Computed values

Compound  Symmetry  Case  lab value  Functional  Remark  Result
SnVMoS6  P3m1  at 4 GPa  -  DFT (LDA)  -  net magnetization 0.00 μ_B/atom
Co4ZnAl3  P4/mmm, no. 123  -  -  PET-OMat-S (machine-learned potential)  -  C44 135.9 GPa; Poisson's ratio from the Hill-averaged bulk and shear moduli 0.248; longitudinal wave speed cL in a polycrystal 6.759 km s⁻¹; polycrystalline shear wave velocity 3.914 km s⁻¹; Debye characteristic temperature from elastic data 570.5 K
Rb2SeI6  Fm-3m, no. 225  -  -  HSEsol  doubtful  reciprocal of the direction-averaged inverse hole effective mass 0.723 m_e
C12H12N2Te2  P-1, no. 2  at 4 GPa  -  DFT (LDA)  -  electron band mass 0.69 m_e
Ru3NiGe4  Pm, no. 6  -  -  BEEF-vdW  -  density of states N(E) averaged over approximately EF ± 0.2 eV 0.496 states/eV per atom
BaBi2Ga2O7  R32, no. 155  keeping the BaBi2Al2O7 lattice  -  DFT-PBEsol  -  electron band mass 0.86 m_e
Ti3Ir2PdZnIn2  Amm2, no. 38  -  -  DFT-r2SCAN  -  D_calc 10.42 g/cm3; avg. NN distance rNN 2.621 angstrom; unit-cell edge length a 3.048 angstrom; unit-cell edge length b 12.96 angstrom; length of lattice vector c 7.505 angstrom; Ti-site bond length averaged over the 13 nearest neighbours 2.925 angstrom
Zn2CdHgSe4  I-42m  -  -  PET-OMAD-S (machine-learned potential)  -  V/N 25.2 Å³ per atom
MnNi2  C2/m, no. 12  uniaxial [010] strain of +0.75%  -  DFT-r2SCAN  -  density of states N(E) averaged over approximately EF ± 0.4 eV 1.003 states/eV per atom; maximum atom-resolved spin moment 3.637 μB
C6H6O7  P212121, no. 19  at 2 GPa  -  optB86b-vdW  -  theoretical bandgap 4.31 eV
TiN  P63/mmc  -  TiN (Fm-3m): formation enthalpy -337.86 kJ/mol (298 K)  DFT-r2SCAN  -  formation enthalpy -1.75 eV/atom
NbTe4  P4/mcc, no. 124  -  volume 27.67 Å³/atom (diffraction)  TM  -  V/N 28.6 Å³ per atom
Pb2HgSSe2  Cmc21, no. 36  -  -  DFT-r2SCAN  -  Voigt–Reuss–Hill shear modulus 13.54 GPa; Young's modulus (Voigt–Reuss–Hill average) 34.12 GPa; Poisson's ratio from the Hill-averaged bulk and shear moduli 0.261; longitudinal wave speed cL in a polycrystal 2.320 km s⁻¹; polycrystalline shear wave velocity 1.320 km s⁻¹
MnRh5Au2  I4/mmm, no. 139  -  -  MACE-MPA-0 (machine-learned potential)  not the ground state  lowest zone-center optical phonon frequency (negative if imaginary) 76.33 1/cm
zinc-blende BeS  F-43m  +2% biaxial strain in the (001) plane, other dimensions held  -  LDA (VWN)  -  electron band mass 0.37 m_e
TaPd6Bi  P4/mmm  -  -  rev-vdW-DF2  without LO-TO splitting  highest Γ-point phonon frequency 206 1/cm
Mg2ScCrO6  C2/m, no. 12  -  -  DFT-PBEsol  -  formation enthalpy -2.54 eV/atom
Fe6Ga2N  P4/mmm, no. 123  (001)-plane biaxial strain: +2.4%  -  DFT-PBEsol  -  V/N 10.9 Å³ per atom
CaCo2P2  I4/mmm, no. 139  -  ordered moment 0.35 μB (single crystal, for Co, 4.2 K, zero-field 59Co NMR)  optPBE-vdW  -  density of states N(E) averaged over approximately EF ± 0.2 eV 0.554 states/eV per atom; spin polarization near EF 26.95 %; maximum atom-resolved spin moment 0.566 μB; MAE (positive for easy axis) -0.015 meV per atom; E_MCA/V (easy axis positive) -0.167 MJ/m³; atomic orbital magnetic moment (most magnetic element) 0.026 μB
InScO3  R3m, no. 160  -  -  SevenNet-l3i5+D3(BJ) (machine-learned potential)  -  Voigt–Reuss–Hill shear modulus 55.02 GPa; Young's modulus (Voigt–Reuss–Hill average) 147.2 GPa; C11 239.9 GPa; C12 153.5 GPa; C13 81.79 GPa; C33 250.7 GPa
BeCu2GeS4  Aem2, no. 39  -  -  DFT-r2SCAN  -  median energy of optical excitations 5.299 eV; total energy with respect to the I-4-ordered phase 14.58 meV per atom
Ca2MgSi2S7  P-421m  -  -  DFT (LDA)  -  theoretical bandgap 2.84 eV
NiAl2Cu3  Pmmm, no. 47  -  -  HSEsol  without LO-TO splitting  highest Γ-point phonon frequency 356 1/cm
MnZn3Te2Se2  Cmm2, no. 35  -  -  DFT-r2SCAN  not the ground state  polycrystalline shear wave velocity 1.994 km s⁻¹; Debye characteristic temperature from elastic data 221.7 K